DFT results

CdZnGa₄O₈ [#216], -1.2% isotropic strain within the (110) plane by LDA -> electron effective mass 0.22 m0
CsAgO [#139], same cell size and shape as RbAgO by r2SCAN -> electron effective mass 0.38 m0
YScGaN₃ [#44], at 10 gigapascals by GLLB-SC -> electron effective mass 0.41 m0
SrCaTi₂O₆ [#107] by r2SCAN -> electron effective mass 0.64 m0
InAlO₃ [#146] by PBE -> electron effective mass 0.26 m0
BaMnO₃ [#160] by PBEsol -> electron effective mass 2.37 m0
Sn₂CSiO₈ [#5], +3% biaxial (100) strain at constant perpendicular cell length by PBE -> electron effective mass 0.61 m0
WMoSe₃Te, nanosheet, uniaxially strained in-plane by +1.5%, normal to a shortest lattice vector, remaining dimensions unchanged by PBE -> electron effective mass 0.46 m0
In₆Se₅S [#8] by PBE+D3(BJ) -> electron effective mass 0.08 m0
zinc-blende AlP [F-43m] by GLLB-SC -> electron effective mass 0.33 m0
β-SnS [Cmcm], +2.4% uniaxial strain along [001], other dimensions held by mBJ -> electron effective mass 0.24 m0; vs observed: unstrained SnS (Pnma): electron mass 0.45 m_e (density-of-states, approximate)
GeSi₇ [#38], -0.5% isotropic strain within the (100) plane by PBEsol (remark: doubtful) -> electron effective mass 0.31 m0
Mo₄SeTe₇ [#156] by LDA (remark: doubtful) -> electron effective mass 0.57 m0
MgPbO₂ [#99] by revTPSS -> electron effective mass 0.68 m0
YSc2In2N5 [R3m], +1.5% biaxial strain in the (0001) plane by WC -> electron effective mass 0.56 m0
Sn₅S₇Se₃ [#156] by r²SCAN+D3(BJ) -> electron effective mass 0.37 m0
MgZnSn₂O₆ [#146] by PBEsol -> electron effective mass 0.24 m0
Bi2O2Se [I4/mmm], at 1.5 GPa by r²SCAN+D3(BJ) -> electron effective mass 0.18 m0; vs observed: Bi2O2Se (I4/mmm) at ambient pressure: electron mass 0.37 m_e (along c)
Cs₂AgYCl₆ [#225], same cell size and shape as Cs₂NaYCl₆ by LDA -> electron effective mass 0.36 m0
Mg₂GeSnO₆ [#9], +1% isotropic strain within the (100) plane by PBE -> electron effective mass 0.35 m0
AlSc3O6 [Cm] by LDA -> electron effective mass 1.57 m0
Li₇TaO₆ [#146] by r²SCAN+SOC (remark: doubtful) -> electron effective mass 2.93 m0
NaAuBr2 [R-3m] by r2SCAN -> electron effective mass 0.27 m0
Mg₂SnSiN₄ [#82], [001] axis strained by +1.6%, remaining dimensions unchanged by LDA -> electron effective mass 0.25 m0